{"formula": "zincblende BP", "case": "+1% [110] uniaxial strain", "xc": "WC", "volume per atom [Å^3/atom]": 11.6, "expt.": "unstrained BP (F-43m): volume = 11.68 Å³/atom (diffraction)"}
{"formula": "Ti5Ru", "sg": "#123", "xc": "PET-MAD-S 1.6 (machine-learned potential)", "volume per atom [Å^3/atom]": 16.5}